Q: What does r2SCAN meta-GGA give for AlNbN2 [R-3m, No. 166]?
A: The electronic DOS in a window of about ±0.2 eV centered on the Fermi energy is 0.216 states/eV per atom and the average electron speed at the Fermi level is 4.787 10⁵ m/s.

Task: estimate the DFT-LDA result for AgCd [Fd-3m, No. 227].
Answer: V/N 17 A^3/atom
Experiment gives AgCd (Pm-3m) a volume of 18.46 Å³/atom (diffraction).

Q: What does TPSS give for ordered Ge1.5Si1.5Sb4 [Pm, No. 6] (remark: doubtful)?
A: The electronic DOS in a window of about ±0.4 eV centered on the Fermi energy is 0.301 states/eV per atom.

Q: What does r2SCAN meta-GGA give for ScZnInO4 [R3m]?
A: The average electron effective mass is 0.28 mₑ.

Q: What does DFT (PBEsol) give for BaCa2Bi2 [Cmc2_1, No. 36]?
A: The calculated bandgap is 0.0 eV.

Q: What does PET-OMat-S (machine-learned potential) give for Ti3Sn [Pm-3m, No. 221]?
A: The V/N is 18 A^3/atom.

Q: What does MACE-MPA-0 (machine-learned potential) give for ordered Mg0.5Zn0.5O [Imma, No. 74]?
A: The formation energy is -2.1 eV/atom.

Task: estimate the DFT (PBEsol) result for ordered Sn0.5Ge0.5Te [P2/m, No. 10] (P2/m atomic arrangement).
Answer: formation energy -0.2 eV/atom

Task: estimate the r2SCAN+rVV10 result for ordered PbZr0.5Ti0.5O3 [P4mm, No. 99] (biaxial ε∥ = -1.2%, (001) plane).
Answer: strain energy Es 2.153 meV atom⁻¹ and mean in-plane stress σ∥ (positive = tensile) -2.035 GPa

Q: What does HSE06@PBE give for ordered AlP0.5As0.5 [P3m1, No. 156] (biaxial ε∥ = +3.6%, (0001) plane)?
A: The calculated bandgap is 1.9 eV.

Q: What does rigid-ion Morse (force field) give for ordered Sn0.5Si0.5O2 [C2/c, No. 15] (remark: without LO-TO splitting)?
A: The ω_max(Γ) is 1058 cm-1.

Task: estimate the DFT (PBEsol) result for Hf2ZrVO8 [Cmmm, No. 65] (biaxial ε∥ = -1.2%, (001) plane).
Answer: V/N 12 A^3/atom

Q: What does DFT (PBE) give for ZnZrN2 [Ima2, No. 46]?
A: The calculated bandgap is 0.9 eV.

Q: What does DFT (PBEsol) give for BaSnS2 [P2_1/c, No. 14] (-1% strain applied along the [010] axis) (remark: without LO-TO splitting)?
A: The ω_max(Γ) is 277 cm-1.

Task: estimate the LDA (VWN) result for ZrSe2 [Fm-3m, No. 225] (remark: doubtful).
Answer: electronic DOS in a window of about ±0.2 eV centered on the Fermi energy 0.540 states/eV per atom

Task: estimate the DFT (PBEsol) result for ordered Hg0.25Mg0.75S0.75Se0.25 [P3m1, No. 156].
Answer: D_calc 3.861 g/cm³, mean NN distance 2.477 Å, lattice constant a 4.107 Å, cell parameter along the c axis 13.21 Å and average Mg-site bond length (4 nearest neighbors) 2.493 Å